We ran DFT-PBEsol on rhombohedral Zr3CN (R-3) ([0001] axis strained by +1.6%, remaining dimensions unchanged) and found that its density of states within about 0.2 eV of the Fermi energy is 0.720 states/eV per atom, its strain-induced change in total energy is 3.950 meV per atom and its uniaxial stress (tension positive) is 5.405 GPa.
When corundum-type Mn2O3 is calculated with DFT-PBE (remark: not the ground state), the density of states within about 0.2 eV of the Fermi energy is 0.552 states/eV per atom, the spin polarization around the Fermi energy is 25.86 % and the largest atomic spin magnetic moment is 3.050 μ_B. In the lab, Mn2O3 (Pbca) shows an ordered moment of 3.3 μB (for Mn, 2 K, neutron powder diffraction).
We ran r2SCAN+D3(BJ) on monoclinic In4S3Te3 (C2/m) (at 3 GPa) and found that its density of states within about 0.2 eV of the Fermi energy is 0.135 states/eV per atom.
When hexagonal TaMo3As4 (tantalum molybdenum arsenide) (P-6m2) is calculated with MS2, the density of states within about 0.2 eV of the Fermi energy is 0.369 states/eV per atom.
When tetragonal Ca2CuO2Cl2 (I4/mmm) is calculated with rev-vdW-DF2, the density of states within about 0.2 eV of the Fermi energy is 0.124 states/eV per atom.
When AlCu (P4/nmm) (on the lattice of NiCu) is calculated with DFT-PBEsol, the density of states within about 0.2 eV of the Fermi energy is 0.340 states/eV per atom and the Fermi velocity averaged over the Fermi surface is 8.310 10⁵ m/s.
When trigonal In2PSb (P3m1) (lattice parameters set to In2AsSb values) is calculated with DFT-PBE (remark: doubtful), the density of states within about 0.2 eV of the Fermi energy is 0.079 states/eV per atom.
When AlB2-type TiB2 (at 16 GPa) is calculated with PW91, the density of states within about 0.2 eV of the Fermi energy is 0.119 states/eV per atom.
We ran WC on orthorhombic PdNiSi2 (palladium nickel silicide) (Pmc2_1) and found that its density of states within about 0.2 eV of the Fermi energy is 0.275 states/eV per atom.
When PtBi (P63/mmc) (on the lattice of PtSn) is calculated with DFT-PBEsol, the density of states within about 0.2 eV of the Fermi energy is 0.421 states/eV per atom and the Fermi velocity averaged over the Fermi surface is 9.041 10⁵ m/s.
When AuInTe2 (P3m1) is calculated with AM05, the density of states within about 0.2 eV of the Fermi energy is 0.233 states/eV per atom.
We ran r2SCAN+D3(BJ) on tetragonal KNaTa2S6 (potassium sodium tantalum sulfide) (P4/mmm) (remark: doubtful) and found that its density of states within about 0.2 eV of the Fermi energy is 0.261 states/eV per atom.